Q: What does DFT (LDA) give for Cd₃Hg₃Zn₂Se₈ [No. 35]?
A: The atomic volume is 26.4 Å3/atom.

Q: What does MACE-MPA-0+D3(BJ) (machine-learned potential) give for LiScAlNbO₆ [No. 6]?
A: The atomic volume is 12.3 Å3/atom.

Q: What does MACE-MPA-0 (machine-learned potential) give for Al2PAs [P-4m2]?
A: The atomic volume is 22.0 Å3/atom.

Q: What does PBE+D3(BJ) give for rhombohedral Bi2Se3 [R-3m]?
A: The atomic volume is 28.1 Å3/atom.
In experiments on it, the volume is 28.38 Å³/atom (diffraction).

Q: What does DFT (r2SCAN) give for In₅P₂As₃ [No. 44] ((010)-plane biaxial strain: -0.75%)?
A: The atomic volume is 27.1 Å3/atom.

Q: What does DFT (PBE) give for In5Ga3O12 [P1] (+2% biaxial strain in the (001) plane)?
A: The atomic volume is 11.8 Å3/atom.

Task: estimate the MACE-MPA-0 (machine-learned potential) result for NiAg2Al5 [Pmm2] (+1.2% biaxial strain in the (001) plane).
Answer: atomic volume 15.7 Å3/atom

Q: What does PBE+D3(BJ) give for LiH [Fm-3m] (+3% uniaxial strain along [110])?
A: The atomic volume is 7.5 Å3/atom.
Measurements on unstrained LiH (Fm-3m) find a volume of 8.16 Å³/atom (diffraction).